How well do first-principles methods describe scheelite-type CaSeO4?

Lattice constant c. Calculations give 11.63 Å with r2SCAN, 11.89 Å with PBE and 11.59 Å with PBEsol. In the lab it is 11.664 Å (synchrotron X-ray powder diffraction).

Lattice constant a. Calculations give 5.054 Å with PBEsol, 5.069 Å with r2SCAN and 5.119 Å with PBE. Measurements give 5.054 Å (single crystal, single-crystal X-ray diffraction), 5.048 Å (synchrotron X-ray powder diffraction) and 5.047 Å (tetragonal).

Density. Calculations give 4.07 g/cm³ with optB86b-vdW, 4.09 g/cm³ with r2SCAN, 3.903 g/cm³ with PBE, 4.19 g/cm³ with HSE06+D3, 4.107 g/cm³ with PBEsol, 4.05 g/cm³ with HSE06 and 4.15 g/cm³ with r²SCAN+rVV10. Experiment gives 3.93 g/cm³ (tetragonal).